First-principles data

- orthorhombic BiCd2O2(PO4) [Pna21]: a hybrid's calculation of manganese's light (HSE06 ΔSCF on r2SCAN+U's structure, scaled to measurement) energy of Mn²⁺'s emission 1.70 eV